Simulation summary

Calculations on Cu$_{16}$Hg$_7$RuSi$_8$Te$_{24}$S$_8$ (Cm, #8) with HSE06 hybrid DFT yield a computed band-gap energy of 0.7 eV.
Calculations on PbMg8Hg7Zn16S32 (P-42m) with r2SCANh yield a computed band-gap energy of 1.9 eV.
Calculations on TiSnO$_4$ (P$\bar{4}$2$_1$m, #113) with DD-RSH-CAM with spin-orbit coupling yield a computed band-gap energy of 4.6 eV.
With HSE06 with spin-orbit coupling, we obtain for LaNbO$_3$(TeO$_3$) (P$\bar{1}$, #2) a computed band-gap energy of 4.8 eV.
With r2SCANh, we obtain for FeAl$_2$O$_4$ (I4$_1$/amd, #141) a computed band-gap energy of 2.5 eV.
Calculations on Ti$_3$Sn$_7$O$_{20}$ (Cmmm, #65) with HSE06 hybrid DFT yield a computed band-gap energy of 3.2 eV.
With HSE06 hybrid DFT, we obtain for Ra$_3$Er$_2$O$_5$I$_2$ (I4/mmm, #139) (remark: 4f levels left out) a computed band-gap energy of 5.1 eV.
Calculations on Bi$_2$Se$_3$ (C2/m, #12) with QSGW yield a computed band-gap energy of 1.1 eV. In the lab, Bi2Se3 (tetradymite type, R-3m) shows a band gap of 0.28 eV.
With HSE06 hybrid DFT, we obtain for Tb$_2$SnS$_5$ (Pbam, #55) (remark: 4f levels left out) a computed band-gap energy of 0.9 eV.
With HSE06 with spin-orbit coupling, we obtain for Pb3CdSe4 (R-3m) a computed band-gap energy of 0.5 eV.
With r2SCAN+U, we obtain for Y$_7$Cu$_{16}$RhO$_{32}$ (C2, #5) a computed band-gap energy of 0.1 eV.
With DD-r2SCANH with spin-orbit coupling, we obtain for chalcopyrite AgGaS$_2$ (I$\bar{4}$2d, #122) a computed band-gap energy of 2.6 eV. In the lab, AgGaS2 (I-42d) shows a band gap of 2.73 eV (direct).
With r2SCAN meta-GGA, we obtain for YScSi2O7 (C2) a computed band-gap energy of 5.3 eV.
Calculations on YAlO$_3$ (Pnma, #62) with HSE06 hybrid DFT yield a computed band-gap energy of 7.4 eV.
Calculations on Sr$_8$Pt$_7$SnTe$_8$O$_{48}$ (P312, #149) with r2SCANh yield a computed band-gap energy of 3.8 eV.
With GW (G₀W₀@r2SCAN), we obtain for LaPr$_{17}$Dy$_6$O$_{36}$ (P1, #1) (remark: 4f levels left out) a computed band-gap energy of 5.8 eV.
Calculations on BiSbTeSe2 (R3m) with HSE06 hybrid DFT yield a computed band-gap energy of 0.4 eV. Experimentally, BiSbTeSe2 (tetradymite solid solution, R-3m) has a band gap of 0.3 eV (77 K, scanning tunneling spectroscopy).
With HSE06 hybrid DFT, we obtain for Gd$_2$SCl$_4$ (C2/c, #15) a computed band-gap energy of 4.7 eV.
With r2SCAN meta-GGA, we obtain for B20 RuGe (P2$_1$3, #198) a computed band-gap energy of 0.2 eV. When it is measured, the band gap is 0.15 eV (B20 cubic, ceramic, electrical resistivity).
With HSE06 hybrid DFT, we obtain for BiIn$_{17}$Al$_6$O$_{36}$ (P1, #1) a computed band-gap energy of 2.4 eV.
Calculations on MgBe$_2$P$_2$ (P$\bar{3}$m1, #164) with evGW0 yield a computed band-gap energy of 1.8 eV.
With r2SCAN meta-GGA, we obtain for CaLu2Se4 (Pnma) a computed band-gap energy of 1.6 eV.
Calculations on CsLiCl$_2$ (P4/nmm, #129) with DD-r2SCANH with spin-orbit coupling yield a computed band-gap energy of 8.5 eV.
Calculations on CuHg$_2$GaSe$_4$ (I$\bar{4}$2m, #121) with DFT (PBEsol) yield a computed band-gap energy of 0.0 eV.
With HSE06 hybrid DFT, we obtain for Cs$_8$Au$_8$CrI$_{15}$Br$_8$ (P1, #1) a computed band-gap energy of 0.0 eV.
Calculations on Rb$_2$Hg$_3$Se$_4$ (Ibam, #72) with r2SCAN+rVV10 yield a computed band-gap energy of 1.6 eV.
Calculations on Ca$_{12}$(SO)(O$_2$)$_5$F$_{12}$ (P1, #1) with r2SCAN meta-GGA yield a computed band-gap energy of 3.6 eV.
With r2SCAN+rVV10, we obtain for malayaite (CaSnSiO$_5$) a computed band-gap energy of 4.3 eV.
With HSE06 hybrid DFT, we obtain for Ca$_7$Ti$_8$SnO$_{24}$ (Cm, #8) (NM calculation) a computed band-gap energy of 2.6 eV.
With HSE06 hybrid DFT, we obtain for CdHfN$_2$ (P3m1, #156) a computed band-gap energy of 2.2 eV.
With QSGW, we obtain for B4 ZnO a computed band-gap energy of 4.6 eV. As measured, it has a band gap of 3.37 eV (300 K).
With r2SCAN meta-GGA, we obtain for UB$_4$ (P4/mbm, #127) a computed band-gap energy of 0.0 eV. In experiments on it, the band gap is 0 eV (a metal, no gap).